With SevenNet-0 (machine-learned potential), we obtain for AsTa [I4_1md] an E_form of -0.48 eV/atom.
Calculations on Li3Mg [P6_3/mmc] with PET-OMat-S (machine-learned potential) yield a minimum optical phonon frequency ω_min at the Γ point (imaginary modes negative) of 72.37 cm⁻¹.
Calculations on F3OTlV [P2_1] with PBE+U yield a total magnetic moment per atom of 0.17 Bohr magnetons per atom.
Calculations on MgMn2Se4 [Fd-3m] with PBEsol yield a total magnetic moment per atom of 0.67 Bohr magnetons per atom.
With PET-OMat-S (machine-learned potential), we obtain for Cr6GaPb [Pm-3] an E_form of 0.35 eV/atom.
Calculations on ReSSe [P-3m1] with rev-vdW-DF2 yield a bulk modulus of 47 GPa.
Calculations on Cu3NaO2 [R-3m] (under an applied pressure of 2.5 GPa) with HSE06 yield a calculated band gap E_g of 2.76 eV.
With LDA, we obtain for Bi2FeLaO6 [R3] (under an applied pressure of 10 GPa) a total magnetic moment per atom of 0.50 Bohr magnetons per atom.
When Mg2O4Si (forsterite, Pnma) is measured, the band gap is 8.4 eV (single crystal). With PW91, we obtain for ringwoodite (Mg2O4Si) a calculated band gap E_g of 4.80 eV.
With r2SCAN+rVV10, we obtain for As2Mo [C2/m] a DOS within ~0.2 eV of E_F of 0.341 states/eV per atom.
With PBE, we obtain for gamma-TiCu [P4/nmm] (-0.5% biaxial strain in the (100) plane) a calculated band gap E_g of 0.00 eV.
Calculations on a sheet of CuI (+1.5% uniaxial strain in its plane, at right angles to a shortest lattice vector) with HSEsol yield a calculated smallest direct gap of 3.376 eV.
Calculations on CaGa2 [P6_3/mmc] (-1% (0001) biaxial strain) with revTPSS yield a DOS within ~0.2 eV of E_F of 0.139 states/eV per atom.
With r2SCAN, we obtain for ordered Ba0.5Sr0.5FCl [Imma] (uniaxially strained by -0.75% along [001]) an a-axis lattice constant of 6.050 Å, a b-axis length of 6.092 Å, a lattice parameter c of 14.08 Å, a density of 4.272 g/cm^3, an average nearest-neighbour interatomic distance of 2.737 Å and a shortest Cl–neighbor distance in the first coordination shell of 3.126 Å.
Calculations on Ba2O9SrTi3 [Amm2] with rigid-ion Morse (force field) (remark: doubtful) yield a Hill-averaged shear modulus G_H of 89.32 GPa, an E_Hill of 226.9 GPa, a Poisson's ratio (Voigt–Reuss–Hill average) of 0.270, a longitudinal wave velocity of the polycrystalline aggregate of 7.040 km/s, an isotropic aggregate V_S of 3.951 km/s and a Θ_D (elastic) of 563.0 K.
Calculations on Hg2PCl [R3m] (on the lattice of Hg2AsCl) with PBE yield a DOS within ~0.2 eV of E_F of 0.119 states/eV per atom.
With PBE+U, we obtain for O6RhSr2V [Fm-3m] an atomic volume of 12.0 A^3/atom.
With LDA, we obtain for GeN4Si2 [Cc] a calculated band gap E_g of 3.43 eV.
With LDA, we obtain for Ga2AlPAs2 [P3m1] (-1.5% biaxial strain in the (11-20) plane) an atomic volume of 21.0 A^3/atom.
Calculations on ordered Hf0.25Zr0.25Ti0.5N [Cmmm] ((001)-plane biaxial strain: +4.5%, cell clamped out of plane) with r2SCAN yield an average nearest-neighbour interatomic distance of 2.254 Å, a shortest Zr–neighbor distance in the first coordination shell of 2.298 Å and a maximum distance from Zr to its first-shell neighbors of 2.336 Å.
With HSE06@PBE, we obtain for a 2D form of GeSb2SeTe3 (under an in-plane biaxial strain of +0.5%) (remark: doubtful) an EA of 4.31 eV.
With r2SCAN, we obtain for MnP-type AsRu (uniaxial [001] strain of -3%, laterally clamped) an average nearest-neighbour interatomic distance of 2.448 Å, a shortest As–neighbor distance in the first coordination shell of 2.448 Å and a maximum distance from As to its first-shell neighbors of 2.537 Å.
Calculations on a sheet of WSe2 (+4% biaxial strain in its plane) with PBEsol yield a strain energy E_s of 42.28 meV/atom and a mean normal membrane stress (tension positive) of 5.193 N/m.
With rev-vdW-DF2, we obtain for ordered Sn0.5Ge0.5Sb2Te4 [R-3m] (under an applied pressure of 1.5 GPa) an a-axis lattice constant of 4.285 Å, a lattice parameter c of 81.19 Å, a density of 6.558 g/cm^3, an average nearest-neighbour interatomic distance of 3.025 Å, a shortest Ge–neighbor distance in the first coordination shell of 2.979 Å and a maximum distance from Ge to its first-shell neighbors of 2.979 Å.
Measurements on Fe (bct, I4/mmm) find a saturation moment per atom of 2.2 μB (40 K, 0.8 nm film on MgO(001), Au capped, polarised neutron reflection). With r2SCAN, we obtain for Fe [I4/mmm] ((110)-plane biaxial strain: -3.6%, cell clamped out of plane) a total magnetic moment per atom of 0.00 Bohr magnetons per atom.
Calculations on MoN7Ti3Zr3 [Cm] with MACE-MPA-0 (machine-learned potential) yield a minimum optical phonon frequency ω_min at the Γ point (imaginary modes negative) of 72.61 cm⁻¹.
With PBEsol, we obtain for O5Ta2 [Pmmn] (under an applied pressure of 10 GPa) an enthalpy difference with respect to the I4/mmm structure of -446.8 meV/atom.
In the lab, unstrained SiC (F-43m) shows a volume of 10.35 Å³/atom (diffraction). With PBEsol, we obtain for 3C-SiC [F-43m] (+1.2% uniaxial strain along [110]) an atomic volume of 10.5 A^3/atom.
With PBE, we obtain for rock-salt CTi (uniaxial [001] strain of +2%, laterally clamped) a minimum optical phonon frequency ω_min at the Γ point (imaginary modes negative) of 465.2 cm⁻¹.
With PBE+D3(BJ), we obtain for ordered Ga0.5Al0.5BN2 [P3m1] (under an applied pressure of 8 GPa) an atomic volume of 9.1 A^3/atom.
Calculations on Cd5Be3Te8 [Cm] with PET-OMAD-S (machine-learned potential) yield an E_form of -0.32 eV/atom.
With PBEsol, we obtain for SnSi5 [P-3m1] a density of 3.244 g/cm^3, an average nearest-neighbour interatomic distance of 2.391 Å, an a-axis lattice constant of 3.946 Å, a lattice parameter c of 19.67 Å and an average distance from the Sn site to its 4 nearest neighbors of 2.530 Å.